Calculated properties

| Compound | Space group | System | Functional | Remark | Result | experimental value |
|---|---|---|---|---|---|---|
| trigonal CaMn₂As₂ | P3̄m1 | P substituting for As, 1 out of 12 | DFT-LDA | - | calculated highest occupied to lowest unoccupied eigenvalue gap 0.000 eV | - |
| tetragonal MgAg₂SiS₄ | I4̄2m | - | DFT (r2SCAN) | - | bulk modulus K 64 GPa | - |
| tetragonal MgY₂AlN | P4/mmm | - | DFT (r2SCAN) | - | density of states within about 0.4 eV of the Fermi energy 0.179 states/eV per atom | - |
| tetragonal Nb₂RuIr₉ | P4/mmm | - | HSE12 | - | density of states within about 0.4 eV of the Fermi energy 0.448 states/eV per atom | - |
| Zr2Nb2C3 | R-3m | (11-20) surface, 6.4 Å film | hybrid DFT (HSE06) | doubtful: it includes the strain energy of another functional's geometry | specific surface energy 2.90 J/m2 | - |
| ZrCo3B2 | P6/mmm | - | WC | - | density of states within about 0.4 eV of the Fermi energy 0.547 states/eV per atom | - |
| hexagonal LiO(112̄0) surface | P6̄m2 | 6.2-Å-thick slab | r2SCAN+D4 | - | specific surface energy 1.10 J/m2 | - |
| Mn2FeAs | F-43m | (110) surface, 8.0 Å film | PET-OMat-S (machine-learned potential) | - | specific surface energy 1.42 J/m2 | - |
| triclinic AlGa₄N₃As₂ | P1 | - | PET-OMat-S+D3(BJ) (machine-learned potential) | - | Hill-averaged shear modulus GH 70.88 GPa; VRH-averaged elastic modulus E 176.1 GPa; highest Γ-point phonon frequency of the simulation cell 644.7 cm-1; mixing enthalpy with respect to C2 Ga₅N₃As₂ and C2 Al₅N₃As₂ 9.858 meV per atom; νH 0.242; calculated Vickers hardness (empirical relation) 10.70 GPa | - |
| tetragonal LaTiSb₂ | P4/nmm | neutral Ti vacancy, 32 atoms per supercell, pure elements as reference | DFT (r2SCAN) | - | energy of formation 1.27 eV | - |
| HfRu2FeC | P4/mmm | neutral Hf vacancy, 30-atom cell, from the pure elements | DFT (PBEsol) | - | energy of formation 5.42 eV | - |
| half-Heusler ErAuSn | F4̄3m | - | PBEsol+U | - | density of states within about 0.2 eV of the Fermi energy 0.640 states/eV per atom; average Fermi velocity 0.438 10⁵ m/s; spin polarization P close to the Fermi level -89.99 %; largest single-site spin moment (m_max) 3.001 μB | - |
| rhombohedral Cu₄GaP₁₀ | R3m | Li substituting for Cu (6-fold site), 1 out of 8 | DFT (r2SCAN) | - | ΔE_sub -0.59 eV | - |
| Cd3Zn2SeTe4 | R3m | neutral Zn vacancy (site 1 of 2), 40-atom cell | DFT (r2SCAN) | - | calculated largest gap near EF 0.908 eV; calculated highest occupied to lowest unoccupied eigenvalue gap 0.000 eV | - |
| tetragonal Mg₂Sn₅ | P4/mbm | - | PET-MAD-S 1.6 (machine-learned potential) | - | Hill-averaged shear modulus GH 14.27 GPa; VRH-averaged elastic modulus E 38.92 GPa; elastic constant C11 64.16 GPa; elastic constant C12 48.18 GPa; elastic constant C13 28.17 GPa; elastic constant C33 90.29 GPa | - |
| orthorhombic Ca₂CdSbBi | Cmc2₁ | neutral Cd vacancy, 30 atoms per supercell, pure elements as reference | hybrid DFT (HSE06) | doubtful: it includes the strain energy of another functional's geometry | energy of formation 1.72 eV | - |
| tetragonal DyVO₄ | I4₁/a | - | PET-OMat-S (machine-learned potential) | - | volume per atom 12.2 Å3/atom | DyVO4 (I41/amd): volume 13.42 Å³/atom (diffraction) |
| trigonal PdAuSb₂(101̄0) surface | P3̄m1 | 7.4-Å-thick slab | r2SCAN+SOC | - | density of states within about 0.2 eV of the Fermi energy 0.504 states/eV per atom | - |
| monoclinic Ba₂GeO₂Te₂(010) surface | P2₁/m | 12.8-Å-thick slab | HSE12s | - | calculated band gap Eg 2.11 eV | - |
| AgRhF4 | Cmmm | Pd substituting for Rh, 25% Pd | HLE17 | doubtful | calculated largest gap near EF 0.401 eV | - |
| MnTe | I-4m2 | Sb substituting for Te, 1 in 16 | hybrid DFT (HSE06) | - | calculated largest gap near EF 1.634 eV; calculated highest occupied to lowest unoccupied eigenvalue gap 0.472 eV; largest single-site spin moment (m_max) 4.406 μB | undoped MnTe (P63/mmc): band gap 1.27 eV |
| hexagonal Ca₆Cu₆As₃PSb₂ | P6̄ | - | hybrid DFT (HSE06) | doubtful: it includes the strain energy of another functional's geometry | mixing enthalpy with respect to P6̄2m Ca₃Cu₃As₂Sb and P6̄2m Ca₃Cu₃P₂Sb 0.633 meV per atom | - |
| Y4PdZn2Al | R-3m | - | DFT (PBEsol) | - | E_form -0.51 eV atom⁻¹ | - |
| Fe3IrSi4 | R3 | - | hybrid DFT (HSE06) | - | density of states within about 0.4 eV of the Fermi energy 0.197 states/eV per atom; spin polarization P close to the Fermi level 9.95 %; largest single-site spin moment (m_max) 2.067 μB | - |